First-principles data

Ga5PAs4 [I-4m2], +1.6% biaxial strain in the (001) plane by GGA-PBEsol -> volume 22.5 Å³ per atom
MgZn3SSe3 [Cm] by DFT-LDA -> volume 22.3 Å³ per atom
Ti3Rh [Pm-3n] by vdW-DF-C09 -> volume 15.3 Å³ per atom
CuNiBi2In8 [I4/mmm] by r2SCAN+rVV10 -> volume 25.3 Å³ per atom
VPt [P4/mmm], +3% biaxial strain in the (100) plane by PET-OMat-S (machine-learned potential) -> volume 15.0 Å³ per atom; vs lab value: unstrained VPt (P4/mmm): volume = 14.08 Å³/atom (diffraction)
HfSn2GeO8 [C2/m] by r²SCAN -> volume 11.5 Å³ per atom
In5AlP4As2 [P3m1] by PET-MAD-S 1.6 (machine-learned potential) -> volume 25.7 Å³ per atom
RbAg3Te2 [P-3m1], -0.8% biaxial strain in the (0001) plane by rMS-RPBEl -> volume 40.8 Å³ per atom; vs lab value: unstrained RbAg3Te2 (C2/m): volume = 28.47 Å³/atom (diffraction)
InGa5P5Sb [P3m1] by HSE -> volume 22.6 Å³ per atom
Pd2B [Pnnm], +1% uniaxial strain along [001] by r²SCAN -> volume 12.7 Å³ per atom; vs lab value: unstrained Pd2B (Pnnm): volume = 12.47 Å³/atom (diffraction)
Ge2SnS2Te [P3m1] by OFR2 -> volume 23.6 Å³ per atom
KIrSe2 [R-3m] by GGA-PBEsol -> volume 22.3 Å³ per atom
Sn2S3 (tin sesquisulfide) [C2/m] by DFT-LDA -> volume 21.6 Å³ per atom; vs lab value: Sn2S3 (Pnma): volume = 23.34 Å³/atom (diffraction)
MgAg2GeO4 [I-4] by r2SCAN+D3(BJ)-ATM -> volume 13.6 Å³ per atom
TiGeN2O [Cc] by r²SCAN -> volume 15.4 Å³ per atom
Cu2CaGeTe4 [I-42m], -0.8% biaxial strain in the (100) plane by r²SCAN -> volume 30.2 Å³ per atom
Au3Ag [Cmmm] by EAM (force field) -> volume 16.8 Å³ per atom
ZrTe [P4/nmm] by DFT-LDA -> volume 23.4 Å³ per atom; vs lab value: ZrTe (P-6m2): volume = 23.68 Å³/atom (diffraction)
Zr3SnO8 [Cm] by optPBE-vdW -> volume 15.1 Å³ per atom
Ti2PdSb3 [P-4m2] by OFR2 -> volume 19.9 Å³ per atom
BSi2As [I-42d], -1.5% biaxial strain in the (001) plane by GGA-PBEsol -> volume 15.8 Å³ per atom
Rb2TlInO4 [P2/m], +2% biaxial strain in the (010) plane by GGA-PBEsol -> volume 16.4 Å³ per atom
Fe3Al2Ge [P-3m1] by PET-OMat-S (machine-learned potential) -> volume 11.8 Å³ per atom
Sn4ZrS5Se5 [P3m1] by r2SCAN+D3(BJ) -> volume 24.5 Å³ per atom